DFT results

cubic NaEuOsH$_6$ [F$\bar{4}$3m, No. 216] by DFT (r2SCAN) -> magnetization M 0.7 μ_B/atom
monoclinic Sc$_2$Ti$_2$O$_7$ [C2/m, No. 12], Mn at the Sc position (Mn$_{Sc}$) by r²SCAN, against HSE06's band edges -> depth of the donor charge transition level from the CBM 2.99 eV, acceptor CTL w.r.t. VBM 3.05 eV, deepest defect level measured from the nearest band edge 2.44 eV
orthorhombic Sr$_2$CdSbP [Cmc2$_1$, No. 36] by hybrid DFT (HSE06) -> N$_v$*K* for holes (HSE06) 1.4, smallest eigenvalue of the HSE06 hole effective mass tensor 0.22 m₀, largest principal hole effective mass (HSE06) 1.55 m₀, smallest HSE06 direct gap between the top two valence bands near the band edge 0.18 eV, assured hole Fermi surface complexity factor (HSE06) 1.4, assured DOS mass m$_d$* for holes from HSE06 0.61 m₀
TiS [P63/mmc] by DFT (r2SCAN) -> bulk modulus K 146 GPa
orthorhombic BeGeN$_2$ [Pna2$_1$, No. 33] by hybrid DFT (HSE06) -> calculated electronic band gap 5.1 eV; vs experiment: BeGeN2 (Pmc21): band gap = 4.9 eV (powder, diffuse reflectance)
rhombohedral CaHfN$_2$ [R$\bar{3}$m, No. 166] by DFT (r2SCAN) -> theoretical density 7.89 g cm⁻³, decomposition energy ΔE$_d$ (compound minus competing phases) -187 meV per atom, energy of cohesion 6.35 eV per atom
monoclinic Ag$_3$BiSe$_4$ [P2/c, No. 13] by hybrid DFT (HSE06) -> calculated electronic band gap 0.3 eV
trigonal PtAgBi$_2$ [P$\bar{3}$m1, No. 164], (10$\bar{1}$0) surface plane, sites: 1 by RPA, on RPBE's structures (remark: relaxed again to a volume 8% larger than its try's) -> E$_{ads}$(O) from the RPA 1.32 eV
PdAu [R-3m] by r²SCAN+rVV10 -> bulk modulus K 183 GPa
orthorhombic Hg$_2$CdTe$_2$Se [Imm2, No. 44], (010) surface plane by r²SCAN+rVV10 -> ionization energy 5.3 eV
tetragonal BaCdBi$_2$ [I4/mmm, No. 139], face: (0 0 1) by a learned potential, on slabs that it relaxed and DFT didn't -> area-weighted surface energy of the Wulff shape (MLIP-relaxed slabs, no DFT relaxation) 0.55 J m⁻², area fraction of the dominant facet family in the Wulff shape (MLIP-relaxed slabs, no DFT relaxation) 38 %, flatness of the Wulff construction from slabs optimized with a machine-learned interatomic potential and not with DFT 1, equilibrium crystal shape (ECS) elongation from MLFF-relaxed slabs without DFT relaxation 1.03, sphericity Ψ of the Wulff construction from slabs optimized with a machine-learned interatomic potential and not with DFT 0.96, A({001})/A$_{total}$ in the Wulff construction (slabs relaxed by MLIP only, not DFT) 1 %
rhombohedral Mn$_3$Cu$_3$Ga$_2$ [R3m, No. 160], (11$\bar{2}$0) surface plane, slab: large by RPBE -> ΔE_O (RPBE) -0.74 eV
InSiAs [Imm2], interstitial Cl by r²SCAN+rVV10, against HSE06's band edges -> depth of the donor charge transition level from the CBM 0.23 eV, acceptor CTL w.r.t. VBM 0.94 eV, deepest defect level measured from the nearest band edge 0.23 eV
triclinic Sn$_8$Ge$_{15}$ReO$_{48}$ [P1, No. 1] by DFT (r2SCAN) -> mean atomic volume 13 Å3/atom
cubic Y$_5$Mg$_{24}$ [I$\bar{4}$3m, No. 217] by DFT (r2SCAN) -> mean atomic volume 25 Å3/atom
CsAg2In [Pmmn] by DFT (r2SCAN) -> mean atomic volume 34 Å3/atom
cubic BaSrInSbO$_6$ [F$\bar{4}$3m, No. 216] by hybrid DFT (HSE06) -> calculated minimum direct energy gap 3.01 eV, calculated SOC-corrected band gap 3.01 eV
LiNdS2 [P21/c] by r²SCAN+rVV10 (remark: 4f moments left out) -> magnetization M 0.0 μ_B/atom
La5N4F [Immm] by hybrid DFT (HSE06) -> calculated electronic band gap 0.0 eV
tetragonal ordered FeGa$_{0.2}$Al$_{0.8}$ [P4/mmm, No. 123] by DFT (r2SCAN) -> ΔE$_f$ -0.2 eV per atom
tetragonal Zn$_8$Ga$_{15}$AlGe$_8$N$_{32}$ [I$\bar{4}$, No. 82] by r²SCANh -> magnetization M 0.0 μ_B/atom
orthorhombic Mn$_2$FeCoP$_2$ [Pmc2$_1$, No. 26] by DFT (r2SCAN) -> ΔE$_f$ -0.6 eV per atom
cubic ordered Mg$_{0.25}$Zn$_{0.75}$S [P$\bar{4}$3m, No. 215] by evGW0 -> calculated electronic band gap 4.2 eV; vs experiment: Mg0.25Zn0.75S (alloy, P63mc): band gap = 3.95 eV (film, 300 K, optical transmission)
tetragonal Ta$_4$C$_5$ [I4/m, No. 87] by DFT (r2SCAN) -> calculated electronic band gap 0.0 eV
monoclinic ZnBe$_2$Te$_3$ [Cc, No. 9] by the study of doping limits (r²SCAN+rVV10, against HSE06's band edges) -> n-type doping limit (E$_{CBM}$ − E$_F$) 0.86 eV, p-type pinning level E$_{pin}$ − E$_{VBM}$ -0.84 eV
monoclinic Li$_4$Ni$_3$MnFe$_2$W$_2$O$_{16}$ [Cm, No. 8], (010) surface plane by r²SCAN+U (remark: with the H2O split) -> adsorption energy for H$_2$O bound to a cationic metal or metalloid centre -1.73 eV, adsorption energy difference (H$_2$O minus NH$_3$) at a metal or metalloid cation site -0.49 eV
orthorhombic ZrIrSi [Pnma, No. 62] by DFT (LDA) -> bulk modulus K 228 GPa
monoclinic SrGe$_3$S$_4$ [Pm, No. 6] by r²SCAN+rVV10 -> theoretical density 4.12 g cm⁻³, decomposition energy ΔE$_d$ (compound minus competing phases) 87 meV per atom, energy of cohesion 4.10 eV per atom
CdNiAlO4 [C2/c] by DFT (r2SCAN) -> modulus of elasticity in shear 58 GPa, modulus of elasticity 157 GPa
Na2CdSiO4 [Pc] by hybrid DFT (HSE06) -> calculated minimum direct energy gap 4.27 eV
ordered inverse spinel MgGa$_2$O$_4$ [P4$_1$22, No. 91] by TASK -> calculated difference between the minimum direct gap and the fundamental gap with the TASK functional 0.14 eV
Fe7Ni3 [C2/m] by DFT (r2SCAN) (remark: 58% if the elements aren't told apart) -> surface area fraction of the dominant form on the equilibrium crystal shape 20 %